First-principles data

wurtzite CdS (P63mc) (at 3 GPa) was studied in DFT (LDA), where its calculated band gap equals 1.10 eV. Measurements on CdS (P63mc) at ambient pressure find a band gap of 2.42 eV.